DFT results

According to PBE, CaMgPt2As2 [P6_3/mmc, #194] has a volume of 20 Å³/atom. According to r2SCAN+rVV10, CoCl2 [Fm-3m, #225] has a volume of 19 Å³/atom. As measured, CoCl2 (R-3m) has a volume of 21.09 Å³/atom (diffraction). At the r2SCAN+rVV10 level, HgB2S4 [P-1, #2] shows a net magnetic moment of 0.0 μB/atom. According to r2SCAN+U, MnBr2 [Pnnm, #58] has a density of 4.38 g/cm³. Measurements on MnBr2 (hexagonal, P-3m1) find a density of 4.38 g/cm³. According to PBE, NaFeO3 [R-3, #148] has a formation energy of -1.3 eV/atom. At the r2SCAN level, Hf2Ni2OsIr3 [Cmmm, #65] shows a volume of 15 Å³/atom. According to r2SCAN, Pb(AsF6)F3 [C2/c, #15] has a net magnetic moment of 0.0 μB/atom. At the r2SCAN level, Ba2HgCdTe4 [I-42m, #121] shows a net magnetic moment of 0.0 μB/atom.